PBE run on Cs3ZnCl5 (I4/mcm), +3% uniaxial strain along [110], other dimensions held (remark: doubtful) finished: mh* (harmonic average over directions) = 2.285 m_e
PBE run on orthorhombic K2NaGaAs2 (Ibam, No. 72) (remark: without LO-TO splitting) finished: maximum zone-center phonon frequency (no LO-TO splitting) = 214 cm^-1
HSE06@PBE run on gamma-Li3AsO4 finished: calculated minimum direct band gap = 6.032 eV
MACE-MPA-0 (machine-learned potential) run on tetragonal La2GaAlO6 (P4/mmm, No. 123) finished: shear modulus (VRH average) = 108.5 GPa, aggregate Young's modulus Y (VRH) = 274.8 GPa, C11 = 323.1 GPa, C12 = 132.7 GPa, C13 = 133.2 GPa, C33 = 321.1 GPa
PBE run on LaFeSc2O6 (I-42m) (remark: not the ground state) finished: magnetization M = 0.50 μB per atom
PET-OMat-S (machine-learned potential) run on cubic Li3Bi finished: bulk modulus B = 27 GPa
LDA run on monoclinic WReS2Se2 (Pm, No. 6), biaxial ε∥ = +1.5%, (001) plane finished: electronic DOS in a window of about ±0.4 eV centered on the Fermi energy = 0.405 states/eV per atom, E_strained − E_unstrained = 4.496 meV per atom, mean in-plane stress (negative in compression) = 2.563 GPa
r²SCAN run on orthorhombic CuTaSe3 (Amm2, No. 38) finished: electronic DOS in a window of about ±0.2 eV centered on the Fermi energy = 0.456 states/eV per atom
PBE run on orthorhombic PdAuSn8 (C222, No. 21), biaxial ε∥ = +1%, (001) plane finished: electronic DOS in a window of about ±0.2 eV centered on the Fermi energy = 0.436 states/eV per atom, mean in-plane stress (negative in compression) = 0.818 GPa
PBE0 run on hexagonal YPO4 (P6222, No. 180) finished: calculated minimum direct band gap = 8.075 eV; vs experimental value: YPO4 (I41/amd): optical gap = 8.55 eV (powder, 7 K, exciton peak in VUV luminescence excitation spectrum)
GFN1-xTB (tight binding) run on SnSi4C5 (Imm2), -0.5% biaxial strain in the (001) plane finished: calculated VBM–CBM gap = 1.78 eV
revPBE run on hexagonal LiZn3 (P63/mmc, No. 194) finished: electronic DOS in a window of about ±0.2 eV centered on the Fermi energy = 0.240 states/eV per atom
LDA run on rhombohedral AgGaSeTe (R3m, No. 160), using the InGaSeTe cell parameters finished: electronic DOS in a window of about ±0.2 eV centered on the Fermi energy = 0.806 states/eV per atom, average Fermi velocity = 3.695 10⁵ m/s
PBEsol run on orthorhombic CdZnSSe (Pmm2, No. 25), uniaxially strained by +2.4% along [010] finished: lattice parameter a = 4.005 Å, cell length b = 4.151 Å, c lattice constant = 5.691 Å, D_calc = 5.069 g cm⁻³, mean distance to the closest neighbouring atom = 2.426 Å, d_min(Zn–first shell) = 2.357 Å
MACE-MPA-0 (machine-learned potential) run on LiAg2Al (P4/mmm) finished: C44 = 44.60 GPa, polycrystalline Poisson's ratio ν (Hill average) = 0.333
MACE-MPA-0 (machine-learned potential) run on cubic RbCaCl3 (Pm-3m, No. 221) finished: polycrystalline longitudinal sound velocity = 4.070 km s⁻¹, vt (polycrystal) = 2.244 km s⁻¹, θD from elastic constants = 234.5 K
HSE06@PBE run on Na2Zn2CSe (P4mm), -1.2% uniaxial strain along [001] finished: calculated VBM–CBM gap = 1.26 eV
PBE+U run on BaCr2P2O10 (Fddd) finished: enthalpy of formation = -2.58 eV per atom
PW91 run on orthorhombic AlW (Cmmm, No. 65) finished: electronic DOS in a window of about ±0.2 eV centered on the Fermi energy = 0.478 states/eV per atom, average Fermi velocity = 7.123 10⁵ m/s
LDA run on BiSbSe3, two-dimensional (2D) nanosheet, -1.2% equibiaxial in-plane strain (remark: doubtful) finished: ionization potential = 5.85 eV
SevenNet-l3i5 (machine-learned potential) run on monoclinic ordered W0.75Mo0.25 (P2/m, No. 10), uniaxially strained by +1.5% along [100] finished: average volume per atom = 16.2 A^3/atom
LDA run on trigonal ordered AlSe0.5S0.5 (P3m1, No. 156), using the Ga2SeS cell parameters finished: calculated minimum direct band gap = 1.737 eV
HSE06@PBE run on MgPbSSe (R3m), -1.6% biaxial strain in the (11-20) plane finished: calculated VBM–CBM gap = 1.21 eV
SCAN run on CaCu5-type LaCo5 finished: magnetization M = 1.25 μB per atom; vs experimental value: saturation moment per atom = 1.18 μB (CaCu5 type)
PBE run on Nb4AsP3 (Cm) (remark: doubtful) finished: electronic DOS in a window of about ±0.2 eV centered on the Fermi energy = 0.161 states/eV per atom
TPSS run on RbOH (Cmcm) (remark: doubtful: it relaxed to a cell whose proportions differ from the given one's by over 8%) finished: average volume per atom = 19.1 A^3/atom
optB88-vdW run on Bi2S3 (R-3m), +0.75% biaxial strain in the (0001) plane (remark: without LO-TO splitting) finished: maximum zone-center phonon frequency (no LO-TO splitting) = 249 cm^-1
PBEsol run on cubic PdIn (Pm-3m, No. 221), pressure: 5 GPa finished: electronic DOS in a window of about ±0.2 eV centered on the Fermi energy = 0.328 states/eV per atom, average Fermi velocity = 10.89 10⁵ m/s, Tm = 1589 K; vs experimental value: PdIn (CsCl type, Pm-3m) at ambient pressure: melting point = 1285 °C, or 1558 K
LDA run on rhombohedral ordered PbS0.5Se0.5 (R-3m, No. 166), uniaxially strained by -1% along [1-100] finished: E_strained − E_unstrained = 0.545 meV per atom, applied uniaxial stress (σ > 0 for tension) = -0.616 GPa
PET-OMAD-S (machine-learned potential) run on cubic W6PtAl (Pm-3, No. 200) finished: shear modulus (VRH average) = 132.0 GPa, aggregate Young's modulus Y (VRH) = 341.5 GPa, C11 = 542.5 GPa, C12 = 142.7 GPa, C44 = 99.38 GPa, polycrystalline Poisson's ratio ν (Hill average) = 0.294
rSCAN run on Ge3Si5C4 (P3m1), at 4.5 GPa (remark: doubtful: the k-mesh, or the interpolation on it, may be too coarse) finished: electronic DOS in a window of about ±0.4 eV centered on the Fermi energy = 0.261 states/eV per atom
PET-OMAD-S+D3(BJ) (machine-learned potential) run on hexagonal ordered Sn1.5Ge1.5N4 (P-6, No. 174), uniaxially strained by +2% along [1-100] finished: average volume per atom = 13.8 A^3/atom